WC gives ordered Mg$_{0.75}$Cd$_{0.25}$Te (P$\bar{4}$3m) (-1% [111] uniaxial strain) an atomic volume of 33.9 Å³ per atom.
PBEsol gives Au3Al2GaSe6 (C2/m) an electron band mass of 0.13 m_0.
PBEsol predicts that Zr$_6$BSi$_2$ (P$\bar{6}$2m) has an atomic volume of 18.1 Å³ per atom.
r2SCAN predicts that NaCuHgSnSe$_4$ (I$\bar{4}$) has a heat of formation of -0.51 eV/atom.
PBEsol gives K$_3$Cu$_3$P$_2$ (R$\bar{3}$m) an atomic volume of 22.4 Å³ per atom. When it is measured, the volume is 23.53 Å³/atom (diffraction).
r2SCAN+SOC predicts that Zr$_3$HfTi$_2$Ge$_2$Si (Amm2) has a heat of formation of -0.83 eV/atom.
PBEsol gives AgCuAl$_6$ (P4/mmm) a K$_0$ of 96 GPa.
PBEsol gives Ca2AlGaO5 (Cm) a heat of formation of -2.77 eV/atom.